Computed values

* MoW3 (space group Fm-3m): PET-MAD-S 1.6 (machine-learned potential) volume per atom 15.9 Å³ per atom
* ordered SnS₀.₅Se₀.₅ (space group Pmc2₁): rVV10 volume per atom 27.4 Å³ per atom
* CaAgGe (space group P-62m), (0001) plane strained biaxially by +0.5%: vdW-DF-C09 volume per atom 21.0 Å³ per atom
* ScInGaAlO₆ (space group R3), (0001) plane strained biaxially by -3%: PET-OMAD-S (machine-learned potential) volume per atom 10.1 Å³ per atom
* CrSb2 (space group Fdd2): MACE-MPA-0 (machine-learned potential) volume per atom 22.9 Å³ per atom; vs experiment: CrSb2 (Pnnm): volume = 22.59 Å³/atom (diffraction)
* HfW (space group P4/mmm): DFT-PBEsol volume per atom 18.1 Å³ per atom
* Ag₂AuSn (space group P3m1), (0001) plane strained biaxially by +1.5%: MACE-MPA-0 (machine-learned potential) volume per atom 20.6 Å³ per atom
* Sb₂Se₂Te (space group R-3m): rev-vdW-DF2 volume per atom 28.8 Å³ per atom; vs experiment: Sb2Se2Te (R3m): volume = 28.79 Å³/atom (diffraction)
* ordered Ge₀.₅Si₀.₅O₂ (space group Cc), (001) plane strained biaxially by -1.6%: revPBE volume per atom 15.3 Å³ per atom
* Hf4PtSi3 (space group Pm), +1.5% biaxial strain in the (001) plane: PET-OMat-S (machine-learned potential) volume per atom 18.2 Å³ per atom
* lanthanum stannate (space group Fd-3m), (001) plane strained biaxially by -3%: PET-MAD-S 1.6+D3(BJ) (machine-learned potential) volume per atom 13.4 Å³ per atom
* Sc₂GaY₂N₅ (space group I4/mmm): DFT-PBEsol volume per atom 12.3 Å³ per atom
* ordered WS₀.₂₅Se₁.₇₅ (space group P3m1), under uniaxial strain of -3% in the [11-20] direction: MACE-MPA-0+D3(BJ) (machine-learned potential) volume per atom 19.9 Å³ per atom
* lithium monoboride (space group P6₃/mmc): RPBE volume per atom 11.5 Å³ per atom
* Sr₃P₄ (space group Fdd2): DFT-r2SCAN volume per atom 26.1 Å³ per atom; vs experiment: volume = 25.90 Å³/atom (diffraction)
* Nb₄Zn₃Al₆Si₃ (space group Pmm2), (010) plane strained biaxially by +1%: MACE-MPA-0 (machine-learned potential) volume per atom 15.1 Å³ per atom
* CuMnO₂ (space group P-1), (100) plane strained biaxially by -1.2%: vdW-DF-cx volume per atom 11.0 Å³ per atom; vs experiment: unstrained CuMnO2 (C2/m): volume = 11.38 Å³/atom (diffraction)
* rock salt lanthanum monoselenide: DFT-PBEsol volume per atom 27.3 Å³ per atom; vs experiment: volume = 27.82 Å³/atom (diffraction)
* Ti₃Al₅ (space group Pmmm): SevenNet-l3i5 (machine-learned potential) volume per atom 16.0 Å³ per atom
* rh-indium(III) oxide: DFT-PBEsol volume per atom 12.8 Å³ per atom; vs experiment: volume = 12.61 Å³/atom (diffraction)
* ordered Hg₀.₅Zn₀.₅Se (space group P3m1), (10-10) plane strained biaxially by -0.8%: DFT (LDA) volume per atom 24.7 Å³ per atom
* ordered Si₀.₅Ge₀.₅ (space group P3m1), at 3 gigapascals: PET-OMAD-S (machine-learned potential) volume per atom 20.5 Å³ per atom
* ordered W₀.₆₂₅Mo₀.₃₇₅ (space group P2), at 12 gigapascals: DFT-r2SCAN volume per atom 15.3 Å³ per atom
* ZnB₄Sn (space group Pmmm), at 8 gigapascals: rev-vdW-DF2 volume per atom 10.4 Å³ per atom
* Ti₂CoNi₃Si₆ (space group Amm2), under uniaxial strain of +1% in the [001] direction: MACE-MPA-0 (machine-learned potential) (remark: doubtful: it relaxed to a cell whose proportions differ from the given one's by over 8%) volume per atom 13.7 Å³ per atom
* Ga₆AlSb₇ (space group Imm2): DFT-PBEsol volume per atom 28.7 Å³ per atom
* SrHfRu₆Si₄ (space group P6/mmm): SevenNet-0 (machine-learned potential) volume per atom 16.1 Å³ per atom
* CuMnSb (space group I-4m2): DFT-PBEsol volume per atom 18.1 Å³ per atom
* Pb₂FeNbO₆ (space group Pmm2): DFT-PBE volume per atom 14.7 Å³ per atom
* indium monosulfide (space group P6₃/mmc): vdW-DF-cx volume per atom 26.6 Å³ per atom; vs experiment: InS (Pnnm): volume = 23.29 Å³/atom (diffraction)
* MoSn (space group P2₁3): DFT-r2SCAN volume per atom 18.5 Å³ per atom
* ordered Ge₀.₅Si₀.₅C (space group P-4m2), (001) plane strained biaxially by -1.5%: GFN1-xTB (tight binding) volume per atom 11.6 Å³ per atom